Calculated properties

wurtzite InP (P63mc) was studied in r²SCAN+rVV10 (remark: without LO-TO splitting), where its highest zone-center phonon equals 337 cm⁻¹. When InP (zinc blende (B3), F-43m) is measured, the highest zone-centre phonon is 306.9 cm⁻¹ (confocal micro-Raman).
RbMgP (P4/nmm) was studied in r²SCAN+rVV10 (remark: without LO-TO splitting), where its highest zone-center phonon equals 341 cm⁻¹.
Within r²SCAN+rVV10, hexagonal Ag1 Ba1 P1 (P6_3/mmc, No. 194) (remark: without LO-TO splitting) is found to have a highest zone-center phonon of 226 cm⁻¹.
orthorhombic B2 Ca1 Li4 O6 (Pnnm, No. 58) was studied in r²SCAN (remark: without LO-TO splitting), where its highest zone-center phonon equals 1394 cm⁻¹.
rhombohedral nickelous bromide (R-3m, No. 166) was studied in r²SCAN+U+rVV10 (remark: without LO-TO splitting), where its highest zone-center phonon equals 226 cm⁻¹.
Within r²SCAN, tetragonal strontium dioxide (I4/mmm, No. 139) (remark: without LO-TO splitting) is found to have a highest zone-center phonon of 928 cm⁻¹. In the lab, it shows a highest zone-centre phonon of 865 cm⁻¹ (powder, Raman).
Within r²SCAN, tetragonal Nb1 O6 Sc1 Sn1 (P4_2nm, No. 102) (remark: without LO-TO splitting) is found to have a highest zone-center phonon of 806 cm⁻¹.
Within r²SCAN, CuB2O4 (I-42d) (remark: without LO-TO splitting) is found to have a highest zone-center phonon of 1197 cm⁻¹.
Ge7Si25 (P1) was studied in r²SCAN (remark: without LO-TO splitting), where its highest zone-center phonon equals 506 cm⁻¹.
orthorhombic In1 N7 P4 (Pmn2_1, No. 31) was studied in r²SCAN (remark: without LO-TO splitting), where its highest zone-center phonon equals 1323 cm⁻¹.
monoclinic cobalt diphosphide (P2_1/c, No. 14) was studied in r²SCAN (remark: without LO-TO splitting), where its highest zone-center phonon equals 496 cm⁻¹.
Within r²SCAN, BaO (P63/mmc) (remark: without LO-TO splitting) is found to have a highest zone-center phonon of 418 cm⁻¹. In the lab, BaO (Fm-3m) shows a highest zone-centre phonon of 146 cm⁻¹ (infrared TO mode).
Within r²SCAN, hexagonal Ge1 Nb3 S6 (P6_3/mcm, No. 193) (remark: without LO-TO splitting) is found to have a highest zone-center phonon of 395 cm⁻¹.
galaxite (manganese(II) aluminate) was studied in r²SCAN+U (remark: without LO-TO splitting), where its highest zone-center phonon equals 780 cm⁻¹. Measurements on it find a highest zone-centre phonon of 775 cm⁻¹ (single crystal, Raman).
monoclinic B2 O5 Th1 (C2/c, No. 15) was studied in r²SCAN (remark: without LO-TO splitting), where its highest zone-center phonon equals 1452 cm⁻¹.
Within r²SCAN+rVV10, Cs2Rb2ZnAs2 (R-3m) (remark: without LO-TO splitting) is found to have a highest zone-center phonon of 331 cm⁻¹.
monoclinic Ca2 Mg1 O6 Pt1 (P2_1/c, No. 14) was studied in r²SCAN (remark: without LO-TO splitting), where its highest zone-center phonon equals 700 cm⁻¹.
monoclinic Br6 Na2 Tc1 (P2_1/c, No. 14) was studied in r²SCAN+rVV10 (remark: without LO-TO splitting), where its highest zone-center phonon equals 246 cm⁻¹.
Within r²SCAN, wolframite-type magnesium wolframate (remark: without LO-TO splitting) is found to have a highest zone-center phonon of 921 cm⁻¹. Measurements on it find a highest zone-centre phonon of 916.8 cm⁻¹ (wolframite, highest Raman-active mode (Ag); infrared modes not listed, Raman spectroscopy).
Within r²SCAN, monoclinic Cr3 Se8 Sn2 (C2/m, No. 12) (remark: without LO-TO splitting) is found to have a highest zone-center phonon of 276 cm⁻¹.
Within r²SCAN, InAl3N4 (Cm) (remark: without LO-TO splitting) is found to have a highest zone-center phonon of 742 cm⁻¹.
gamma-germanium(II) selenide (P6_3mc, No. 186) was studied in r²SCAN+rVV10 (remark: without LO-TO splitting), where its highest zone-center phonon equals 259 cm⁻¹. As measured, it has a highest zone-centre phonon of 269 cm⁻¹ (gamma, hexagonal layered, Raman spectroscopy).
gamma-Bi2MoO6 was studied in r²SCAN (remark: without LO-TO splitting), where its highest zone-center phonon equals 947 cm⁻¹. Experiment gives it a highest zone-centre phonon of 853 cm⁻¹ (gamma, powder, Raman).
HfGeO4 (I41/a) was studied in r²SCAN (remark: without LO-TO splitting), where its highest zone-center phonon equals 800 cm⁻¹.